First-principles data

PET-OMAD-S (machine-learned potential) predicts that half-Heusler MgNiSb [F-43m] has a shear modulus (Hill average) of 47.73 GPa, a Young's modulus (Hill average) of 121.3 GPa, an elastic constant C11 of 153.3 GPa, an elastic constant C12 of 55.78 GPa, an elastic constant C44 of 47.07 GPa and a Poisson's ratio (Hill average) of 0.271.

PET-OMAD-S (machine-learned potential) predicts that calcite-type AlBO3 [R-3c] has a shear modulus (Hill average) of 133.2 GPa, a Young's modulus (Hill average) of 328.3 GPa, an elastic constant C11 of 493.2 GPa, an elastic constant C12 of 143.2 GPa, an elastic constant C13 of 85.54 GPa and an elastic constant C33 of 295.3 GPa.

PET-MAD-S 1.6 (machine-learned potential) gives RuZr2C [No. 194] a shear modulus (Hill average) of 87.61 GPa, a Young's modulus (Hill average) of 225.2 GPa, an elastic constant C11 of 304.1 GPa, an elastic constant C12 of 84.01 GPa, an elastic constant C13 of 113.4 GPa and an elastic constant C33 of 352.8 GPa.

PET-OMAD-S (machine-learned potential) predicts that HgZn2S2Te [P3m1] has a shear modulus (Hill average) of 20.95 GPa, a Young's modulus (Hill average) of 56.21 GPa, an elastic constant C11 of 90.18 GPa, an elastic constant C12 of 43.09 GPa, an elastic constant C13 of 39.77 GPa and an elastic constant C33 of 106.5 GPa.

When Mg (P63/mmc) is measured, the shear modulus is 17 GPa (approximate engineering value), the Young's modulus is 45 GPa (soft), the C11 is 58.6 GPa (single crystal), the C12 is 26.2 GPa (hcp, single crystal, 298 K), the C13 is 21.7 GPa and the C33 is 61.7 GPa (experimental value quoted from the AIP Handbook). MEAM (force field) predicts that hcp Mg [P63/mmc] has a shear modulus (Hill average) of 18.91 GPa, a Young's modulus (Hill average) of 48.46 GPa, an elastic constant C11 of 63.09 GPa, an elastic constant C12 of 26.05 GPa, an elastic constant C13 of 21.24 GPa and an elastic constant C33 of 69.73 GPa.

DFT (PBEsol) gives Cd4SeS3 [No. 8] a shear modulus (Hill average) of 16.43 GPa, a Young's modulus (Hill average) of 45.10 GPa, a highest zone-centre vibration of the computed cell of 288.4 cm⁻¹, an energy of mixing from CdSe and CdS in the P63mc structure of 5.143 meV/atom, a Poisson's ratio (Hill average) of 0.372 and a longitudinal speed of sound in a polycrystal of 3.996 km/s.

DFT (PBEsol) gives Al2CaSe4 [No. 82] a shear modulus (Hill average) of 15.61 GPa, a Young's modulus (Hill average) of 39.70 GPa, an elastic constant C11 of 74.68 GPa, an elastic constant C12 of 17.05 GPa and an elastic constant C13 of 20.92 GPa.

DFT (PBEsol) gives In4As3N [P-43m] a shear modulus (Hill average) of 25.30 GPa, a Young's modulus (Hill average) of 67.47 GPa, a highest zone-centre vibration of the computed cell of 408.9 cm⁻¹, an energy of mixing from InAs and InN in the F-43m structure of 125.4 meV/atom, a Poisson's ratio (Hill average) of 0.333 and a Vickers hardness (empirical estimate) of 3.821 GPa.

DFT (PBEsol) gives MgCdSSe [No. 156] a shear modulus (Hill average) of 15.78 GPa, a Young's modulus (Hill average) of 43.19 GPa, an elastic constant C11 of 77.46 GPa, an elastic constant C12 of 46.78 GPa and an elastic constant C13 of 40.09 GPa.

DFT (PBEsol) gives In2GaN3 [P-3m1] a shear modulus (Hill average) of 97.28 GPa, a Young's modulus (Hill average) of 249.9 GPa, an elastic constant C11 of 328.4 GPa, an elastic constant C12 of 150.5 GPa and an elastic constant C13 of 97.60 GPa.

DFT (PBE) predicts that cadmium dichloride (CdCl2) [No. 58] has a shear modulus (Hill average) of 11.76 GPa, a Young's modulus (Hill average) of 30.56 GPa, a Poisson's ratio (Hill average) of 0.299, a longitudinal speed of sound in a polycrystal of 3.249 km/s and a transverse speed of sound in a polycrystal of 1.739 km/s.

DFT (PBEsol) gives sodium hydride (NaH) [No. 225] (at 6 GPa) a shear modulus (Hill average) of 28.67 GPa, a Young's modulus (Hill average) of 70.89 GPa, an elastic constant C11 of 91.88 GPa, an elastic constant C12 of 21.26 GPa and an elastic constant C44 of 24.93 GPa.

In the lab, NbB2 (P6/mmm) at ambient pressure shows a Young's modulus of 539 GPa (powder). PET-OMAD-S (machine-learned potential) gives AlB2-type niobium diboride [No. 191] (at 8 GPa) a shear modulus (Hill average) of 209.9 GPa, a Young's modulus (Hill average) of 496.6 GPa, an elastic constant C11 of 570.4 GPa, an elastic constant C12 of 119.1 GPa, an elastic constant C13 of 154.0 GPa and an elastic constant C33 of 381.0 GPa.

DFT (PBEsol) predicts that In3AlN4 [No. 215] has a shear modulus (Hill average) of 64.61 GPa, a Young's modulus (Hill average) of 169.5 GPa, an elastic constant C11 of 198.7 GPa, an elastic constant C12 of 125.9 GPa and an elastic constant C44 of 94.83 GPa.

DFT (PBEsol) predicts that Li4ICl3 [No. 221] has a shear modulus (Hill average) of 19.19 GPa, a Young's modulus (Hill average) of 47.38 GPa, a highest zone-centre vibration of the computed cell of 392.2 cm⁻¹, a Poisson's ratio (Hill average) of 0.235, a longitudinal speed of sound in a polycrystal of 4.411 km/s and a transverse speed of sound in a polycrystal of 2.597 km/s.

DFT (PBEsol) predicts that In3P2Sb [No. 44] has a shear modulus (Hill average) of 27.49 GPa, a Young's modulus (Hill average) of 71.01 GPa, a Poisson's ratio (Hill average) of 0.291, a Vickers hardness (empirical estimate) of 4.151 GPa, a longitudinal speed of sound in a polycrystal of 4.243 km/s and a transverse speed of sound in a polycrystal of 2.301 km/s.